Calculated properties

| Formula | Symmetry | Case | Theory | Remark | Result | experimental value |
|---|---|---|---|---|---|---|
| MgSnO3 | Cmcm, #63 | - | EV93 | - | electron effective mass m* 0.27 m₀ | - |
| C18H16Se2 | P21/c | - | RS-DDH | - | calculated lowest direct bandgap 4.507 eV | - |
| Mg2Au2Ga | Immm | - | PET-MAD-S 1.6 (machine-learned potential) | - | ΔHf -0.45 eV/atom | - |
| C17H22B10 | P-1, #2 | at 1 GPa | HSE06+D3(BJ) | - | calculated lowest direct bandgap 2.676 eV | - |
| MgGeO3 | Pbca | -2.25% biaxial strain in the (001) plane | CAM-B3LYP | - | wavenumber of the lowest-lying optical phonon at the Brillouin zone centre (negative if imaginary) 61.98 cm^-1 | - |
| NaInAs | C2/m | - | HSE06 | - | calculated bandgap 0.21 eV | - |
| Sr8InN4 | R-3m | - | r2SCAN | - | atomic volume 31.3 A^3/atom | - |
| AuCu3-type LuGa3 | - | - | MACE-MPA-0 (machine-learned potential) | - | atomic volume 18.6 A^3/atom | volume = 18.11 Å³/atom (diffraction) |
| TiMnIr6 | P-6m2 | - | SevenNet-0 (machine-learned potential) | - | bulk modulus B 262 GPa | - |
| LiLa2AuO2Se2 | P-4m2 | - | HSE06 | - | atomic volume 19.3 A^3/atom | - |
| BaRhBiO6 | P-31c, #163 | - | BEEF-vdW | - | net spin moment 0.22 μB/atom | - |
| Ag2Ge3 | P63/mmc, #194 | - | r2SCAN | doubtful: it relaxed to a cell whose proportions differ from the given one's by over 8% | wavenumber of the lowest-lying optical phonon at the Brillouin zone centre (negative if imaginary) 16.52 cm^-1 | - |
| Ba2IrO4 | I4/mmm | +2% biaxial strain in the (001) plane | r2SCAN | - | density of electronic states g(E) within roughly 0.2 eV on either side of the Fermi level 0.575 states/eV per atom; strain energy per atom 10.67 meV atom⁻¹; average of the two in-plane principal stresses (tension taken as positive) 5.410 GPa | - |
| SnPbSeTe | Pmmm | at 2 GPa | r2SCAN | - | reflectivity at 589 nm 62.41 %; index of refraction n for 589 nm light 5.480; optical extinction coefficient at a wavelength of 589 nm 4.040; index of refraction n for 193 nm light 1.210; optical extinction coefficient at a wavelength of 193 nm 1.405 | - |
| Mg3BN3 | P4/mmm, #123 | -2% biaxial strain in the (001) plane | HSE12s | - | calculated lowest direct bandgap 1.839 eV; median optical transition energy 9.473 eV | - |
| Mg6Ni8ZnCd | Cmmm, #65 | - | r2SCAN | - | atomic volume 13.5 A^3/atom | - |